[r²SCAN] CoNi2Sn8 (P-1): length of lattice vector a = 5.244 Å, b = 6.612 Å, c lattice constant = 7.470 Å, density ρ = 7.820 g/cm3, mean nearest-neighbour (NN) spacing = 2.552 Å
[PBE0@PBE] W2S2SeTe (P3m1), (0001) biaxial strain, ε = -2%: theoretical energy band gap = 1.86 eV
[TASK] Ga4SbBi3 (P-43m) (remark: doubtful): optical constant n at 589 nm = 3.437
[PET-OMat-S (machine-learned potential)] Ti2Nb3Cu5 (P4/mmm): modulus of rigidity (Hill average) = 35.50 GPa, E_VRH = 98.01 GPa, elastic stiffness c11 = 154.0 GPa, elastic stiffness c12 = 130.7 GPa, elastic stiffness c13 = 123.5 GPa, elastic stiffness c33 = 167.8 GPa
[r²SCAN] Ca2MgNi4In3 (P-4m2): density of states within about 0.2 eV of the Fermi energy = 0.582 states/eV per atom
[r²SCAN] Cd8SeS3Te4 (C2): density ρ = 5.402 g/cm3, mean nearest-neighbour (NN) spacing = 2.636 Å, length of lattice vector a = 8.841 Å, b = 12.46 Å, c lattice constant = 8.843 Å, conventional unit cell angle β = 90.01 degrees
[MS2] AuCoS2 (P63/mmc): theoretical energy band gap = 0.87 eV
[PBEsol] WC (P4/nmm): density of states within about 0.2 eV of the Fermi energy = 0.452 states/eV per atom, mean magnitude of the group velocity on the Fermi surface = 7.499 10⁵ m/s
[r²SCAN] NbSn (I4/mmm): density ρ = 7.780 g/cm3, mean nearest-neighbour (NN) spacing = 2.881 Å, length of lattice vector a = 3.464 Å, c lattice constant = 15.05 Å, average nearest-neighbor distance at the 13-coordinate Nb site = 3.072 Å
[TASK] SrHfPb2O6 (P4mm): m_e* = 0.25 m_0
[PBEsol] La2Ni3MnGa4 (P-4m2): v_t (polycrystal) = 1.900 km s⁻¹, Debye temperature from elastic wave velocities = 247.3 K
[HSE06] open-framework Si (Si24) (Cmcm), +0.8% strain applied along the [001] axis: V/N = 21.7 A^3/atom; vs observed: unstrained Si (Fd-3m): volume = 20.02 Å³/atom (300 K, diffraction)